Calculations on Ni$_{4}$GeSi$_{3}$ (Cmc2$_{1}$) (in the unit cell of Pt$_{4}$GeSi$_{3}$) with PBE yield a density of states N(E) averaged over approximately E$_{F}$ ± 0.4 eV of 0.439 states/eV per atom.
Calculations on scandium orthoniobate (I$\bar{4}$m2) with PBE (remark: doubtful) yield an electron effective mass of 0.48 m_0.
Calculations on Ba$_{2}$CaTi$_{3}$O$_{9}$ (Cmm2) (in the unit cell of Ba$_{2}$SrTi$_{3}$O$_{9}$) with PBEsol yield an avg. NN distance r$_{NN}$ of 2.056 Å and a mean Ca-site bond distance (CN = 12) of 2.795 Å.
Calculations on Co5Pd2 (C2/m) (+3% biaxial strain in the (100) plane, other dimensions held) with MACE-MPA-0 (machine-learned potential) yield an E$_{strain}$ of 25.63 meV per atom and an average in-plane stress (tensile positive) of 10.12 GPa.
With r2SCAN, we obtain for GeSi3O8 (P312) (P312 order with 38% unlike pairs) an energy difference ΔE with respect to the P3 ordered configuration of -0.693 meV per atom.
Experimentally, unstrained SiO2 (P42/mnm) has an optical gap of 8.75 eV (single crystal, 290 K, optical absorption threshold). Calculations on beta-tridymite silicon(IV) oxide (+1.5% [1$\bar{1}$00]/[11$\bar{2}$0] shear strain) with HSE06@PBE yield a calculated smallest direct gap of 7.155 eV.
With PET-MAD-S 1.6+D3(BJ) (machine-learned potential), we obtain for InSbI6 (R3) a K$_{0}$ of 13 GPa.
With AM05, we obtain for AuCu3-type ScIn$_{3}$ (remark: doubtful) an average v$_{F}$ of 5.918 10⁵ m/s.
With MACE-MPA-0+D3(BJ) (machine-learned potential), we obtain for RbKCu$_{2}$O$_{4}$ (Amm2) (-0.8% equibiaxial strain in (001)) (remark: doubtful: it relaxed to a cell whose proportions differ from the given one's by over 8%) a volume of 17.9 Å³/atom.
Calculations on IrMo$_{2}$Al (P4/mmm) with PBEsol yield a density of 11.58 g/cm^3, an avg. NN distance r$_{NN}$ of 2.742 Å, a cell length a of 2.755 Å, a lattice parameter c of 7.767 Å and a mean Mo-site bond distance (CN = 12) of 2.752 Å.
With HSE06@PBE, we obtain for WMoSe$_{2}$Te$_{2}$ (P3m1) (-2% equibiaxial strain in (0001)) a calculated smallest direct gap of 1.831 eV.
With LDA, we obtain for RbTl$_{2}$Bi (Fm$\bar{3}$m) (-0.8% equibiaxial strain in (001)) a volume of 31.6 Å³/atom.
With MS2, we obtain for Ru$_{2}$CoAl$_{3}$ (P$\bar{3}$m1) a calculated band-gap energy of 0.00 eV.
Calculations on a sheet of GaTe (+1.5% uniaxial strain along a shortest lattice vector) with PBEsol yield an E$_{vac}$ − E$_{VBM}$ of 5.33 eV.
With PBEsol, we obtain for a two-dimensional crystal of BiGaTe$_{3}$ (in the unit cell of BiSbTe$_{3}$) (remark: doubtful) an electron affinity of 4.39 eV.
With PBE+D3(BJ), we obtain for beta-gallium monosulfide (P6$_{3}$/mmc) a hole eff. mass (directional harmonic avg.) of 0.392 m_0.